Computed values

At the hybrid DFT (HSE06) level, monoclinic InAl3As3N in Pm shows a calculated band gap of 0.00 eV.
According to DFT-PBEsol, monoclinic KMgCuSe2 in P2/c has a bulk modulus of 20 GPa.
According to evGW0@r²SCAN, tetragonal ZnGa2Se4 in P-42m has a calculated band gap of 2.52 eV. In the lab, ZnGa2Se4 (phase not stated) shows a band gap of 2.2 eV (298 K, approximate).
At the hybrid DFT (HSE06) level, rhombohedral La3FeBi in R3m (+2% biaxial strain in the (0001) plane) shows a calculated band gap of 0.00 eV.
At the PET-OMat-S+D3(BJ) (machine-learned potential) level, monoclinic ScSb3Se4Te2 in Pm shows a formation energy of -0.51 eV/atom.
According to rVV10, RbTaOBr4 in C2 has a shear modulus (Hill average) of 14.10 GPa, a Young's modulus (Hill average) of 34.67 GPa and a Poisson's ratio (Hill average) of 0.230.
At the AM05 level, tetragonal BiTaO4 in I41/a shows a volume of 13.3 Å³/atom. Experimentally, BiTaO4 (Pnna) has a volume of 13.72 Å³/atom (diffraction).
According to DFT-PBEsol, Mn2PdGe in P4/mmm has a formation energy of -0.12 eV/atom.
According to PET-OMat-S (machine-learned potential), Sc2Se3 in P21/m has a volume of 25.1 Å³/atom.
At the HISS level, orthorhombic MoPt2 in Immm (-1.6% biaxial strain in the (100) plane) (remark: without LO-TO splitting) shows a highest zone-center phonon of 209 cm-1.
According to DFT-PBEsol, rhombohedral Ca2IrB in R3m (remark: doubtful) has a mean Fermi velocity of 3.569 10⁵ m/s.
According to EAM (force field), trigonal Cu2Al3 in P-3m1 (+2% uniaxial strain along [11-20], other dimensions held) (remark: without LO-TO splitting) has a highest zone-center phonon of 387 cm-1.
According to DFT (r2SCAN), monoclinic FrPtClF5 in Cm has a volume of 21.1 Å³/atom.
At the WC level, tetragonal MoCo2B2 in I4/mmm shows a formation energy of -0.36 eV/atom.
According to DFT-PBEsol, BaSrSn2Te4 in P2/m (remark: doubtful) has a static dielectric constant of 32.9.
According to DFT-PBEsol, monoclinic CoZnSi in P21/m (on the lattice of CoAlSi) has a resistivity at 300 K of 18.8 μΩ cm.